Simulation summary

BiNbO₄ (space group No. 88) / B3LYP / calculated largest energy gap near the Fermi level: 4.413 eV / calculated E_gap (HOMO-LUMO): 4.413 eV [experiment: BiNbO4 (Pnna): optical gap = 3.08 eV (at an unstated temperature, by diffuse reflectance, on a polycrystal)]
1T-Se₂Sn (space group No. 164), tin-site tungsten, 1 in 9 / DFT (LDA) / calculated largest energy gap near the Fermi level: 0.253 eV [experiment: undoped Se2Sn (CdI2 type, P-3m1): band gap = 1.03 eV (single crystal, 77 K, indirect, forbidden transitions, phonon energy ignored, optical absorption edge)]
La₂NaTe₄Tl (space group No. 10), thallium-site cobalt, 1 in 4 / r2SCAN50 / calculated largest energy gap near the Fermi level: 3.668 eV / calculated E_gap (HOMO-LUMO): 3.668 eV / cell spin magnetic moment: 2 μ_B / highest spin moment of any atom: 1.966 μ_B
HfSe₆Sn₂ (space group No. 164), neutral selenium vacancy (site 3 of 3), 36-atom cell / HSE06+D3(BJ) / calculated largest energy gap near the Fermi level: 0.709 eV / calculated E_gap (HOMO-LUMO): 0.709 eV
Hf2MoO6 (space group P-1), V substituting for Mo, 1 in 4 / hybrid DFT (HSE06) (remark: doubtful) / calculated largest energy gap near the Fermi level: 1.066 eV
B₃Ca₄LaO₁₀ (space group No. 8), oxygen-site sulfur (site 2 of 6), 3.33% S / PBE0+SOC / calculated largest energy gap near the Fermi level: 6.484 eV / calculated E_gap (HOMO-LUMO): 6.484 eV
Cl₆Cu₂Te, free-standing 2D crystal / DFT (PBEsol) / calculated largest energy gap near the Fermi level: 1.556 eV / calculated E_gap (HOMO-LUMO): 1.556 eV
Ba2ZnAsSb (space group P21/m) / PBEsol+D3(BJ) / calculated largest energy gap near the Fermi level: 0.309 eV / calculated E_gap (HOMO-LUMO): 0.309 eV
Ga2Te5 (space group I4/m), Hg substituting for Ga, 1 in 16 / DFT (r2SCAN) / calculated largest energy gap near the Fermi level: 1.261 eV / calculated E_gap (HOMO-LUMO): 0.000 eV [experiment: Ga2Te5 (I4/m): smallest direct gap = 1.36 eV (film, optical absorption corrected for scattering)]
Fr2GeP2 (space group Ibam), Nb substituting for Ge, 10% Nb / EV93 (remark: doubtful) / calculated largest energy gap near the Fermi level: 0.758 eV
GaIn₅P₆ (space group No. 1), phosphorus-site sulfur (site 2 of 3), 1 in 18 / vdW-DF2 / calculated largest energy gap near the Fermi level: 0.373 eV / calculated E_gap (HOMO-LUMO): 0.000 eV
Al₅N₃O₃ (space group No. 25), neutral oxygen self-interstitial, 44-atom cell / BLYP+D3(BJ) / calculated largest energy gap near the Fermi level: 3.654 eV / calculated E_gap (HOMO-LUMO): 3.654 eV